monoclinic ScInO<sub>3</sub> (C2/m, No. 12)
functional: GGA-PBEsol
crystallographic density D<sub>x</sub>: 5.477 g/cm³
average nearest-neighbor distance: 2.051 angstrom
a: 11.98 angstrom
cell length b: 3.213 angstrom
unit cell dimension c: 6.820 angstrom
β (conventional cell): 106.3 °

tetragonal HgSn<sub>2</sub>ZnO<sub>4</sub> (P4/nmm, No. 129)
functional: rVV10
crystallographic density D<sub>x</sub>: 7.126 g/cm³
average nearest-neighbor distance: 2.169 angstrom
a: 3.924 angstrom
unit cell dimension c: 17.17 angstrom
mean bond length between the Hg site and its 4 nearest neighbours: 2.366 angstrom

monoclinic Ga<sub>2</sub>AlAs<sub>3</sub> (Cc, No. 9)
functional: GGA-PBEsol
crystallographic density D<sub>x</sub>: 4.755 g/cm³
average nearest-neighbor distance: 2.453 angstrom
a: 6.942 angstrom
cell length b: 12.02 angstrom
unit cell dimension c: 6.943 angstrom
β (conventional cell): 109.5 °

InGaAl2P4 (Pm)
functional: GGA-PBE
crystallographic density D<sub>x</sub>: 3.398 g/cm³
average nearest-neighbor distance: 2.399 angstrom
a: 6.517 angstrom
cell length b: 3.959 angstrom
unit cell dimension c: 6.863 angstrom
β (conventional cell): 90.02 °

tetragonal Cu<sub>5</sub>Co<sub>4</sub>Ni (P4/mmm, No. 123)
functional: GGA-PBEsol
crystallographic density D<sub>x</sub>: 9.346 g/cm³
average nearest-neighbor distance: 2.414 angstrom
a: 2.809 angstrom
unit cell dimension c: 13.78 angstrom
mean bond length between the Cu site and its 8 nearest neighbours: 2.418 angstrom

1T-hafnium disulfide
functional: PBE+D3(BJ)
crystallographic density D<sub>x</sub>: 6.204 g/cm³
average nearest-neighbor distance: 2.541 angstrom
a: 3.606 angstrom
unit cell dimension c: 5.767 angstrom
mean bond length between the S site and its 3 nearest neighbours: 2.541 angstrom
observed: density = 6.03 g/cm³ (hexagonal, theoretical density), a = 3.62, c = 5.82 Å (CdI2 type)

fcc iron (Fm-3m, No. 225)
functional: GGA-PBE
remark: not the ground state; doubtful
crystallographic density D<sub>x</sub>: 8.804 g/cm³
observed: density = 7.65 g/cm³ (γ, fcc, high-temperature phase)

orthorhombic In<sub>4</sub>N<sub>3</sub>As (Amm2, No. 38)
functional: GGA-PBE
crystallographic density D<sub>x</sub>: 6.269 g/cm³
average nearest-neighbor distance: 2.259 angstrom
a: 3.705 angstrom
cell length b: 7.622 angstrom
unit cell dimension c: 10.81 angstrom
mean bond length between the N site and its 4 nearest neighbours: 2.253 angstrom

orthorhombic ZrTaCu<sub>2</sub> (Pmma, No. 51)
functional: GGA-PBE
crystallographic density D<sub>x</sub>: 10.13 g/cm³
average nearest-neighbor distance: 2.600 angstrom
a: 4.036 angstrom
cell length b: 3.072 angstrom
unit cell dimension c: 10.56 angstrom
mean bond length between the Ta site and its 13 nearest neighbours: 2.927 angstrom

rhombohedral Hf<sub>2</sub>Ti<sub>2</sub>CN<sub>3</sub> (R-3m, No. 166)
functional: r²SCAN
crystallographic density D<sub>x</sub>: 9.748 g/cm³
average nearest-neighbor distance: 2.198 angstrom
a: 3.139 angstrom
unit cell dimension c: 30.35 angstrom
mean bond length between the Ti site and its 6 nearest neighbours: 2.173 angstrom

CSi3 (P-4m2)
functional: LDA
crystallographic density D<sub>x</sub>: 2.778 g/cm³
average nearest-neighbor distance: 2.043 angstrom
a: 3.396 angstrom
unit cell dimension c: 4.990 angstrom
mean bond length between the C site and its 4 nearest neighbours: 1.969 angstrom

orthorhombic AuAg<sub>2</sub>Pb<sub>2</sub> (Cmce, No. 64)
functional: GGA-PBEsol
crystallographic density D<sub>x</sub>: 12.37 g/cm³
average nearest-neighbor distance: 2.856 angstrom
a: 10.42 angstrom
cell length b: 8.273 angstrom
unit cell dimension c: 5.154 angstrom
mean bond length between the Pb site and its 9 nearest neighbours: 3.190 angstrom

tetragonal ZnSnO<sub>2</sub> (P4mm, No. 99)
functional: PBE+D3(BJ)
crystallographic density D<sub>x</sub>: 5.350 g/cm³
average nearest-neighbor distance: 2.075 angstrom
a: 3.888 angstrom
unit cell dimension c: 4.437 angstrom
mean bond length between the Zn site and its 4 nearest neighbours: 2.021 angstrom

β-diniobium nitride (P-31m, No. 162)
functional: GGA-PBE
crystallographic density D<sub>x</sub>: 8.171 g/cm³
average nearest-neighbor distance: 2.164 angstrom
a: 5.309 angstrom
unit cell dimension c: 4.991 angstrom
mean bond length between the Nb site and its 3 nearest neighbours: 2.167 angstrom
observed: a = 5.267, c = 4.987 Å; Nb2N (phase not stated): density = 8.08 g/cm³

monoclinic Al<sub>3</sub>Ta<sub>3</sub>N<sub>8</sub> (Pm, No. 6)
functional: GGA-PBEsol
crystallographic density D<sub>x</sub>: 6.612 g/cm³
average nearest-neighbor distance: 1.902 angstrom
a: 7.757 angstrom
cell length b: 3.322 angstrom
unit cell dimension c: 8.033 angstrom
β (conventional cell): 116.8 °

tetragonal KYMo<sub>2</sub>O<sub>6</sub> (P4/mmm, No. 123)
functional: GGA-PBEsol
crystallographic density D<sub>x</sub>: 5.744 g/cm³
average nearest-neighbor distance: 2.106 angstrom
a: 3.933 angstrom
unit cell dimension c: 7.772 angstrom
mean bond length between the Mo site and its 6 nearest neighbours: 1.966 angstrom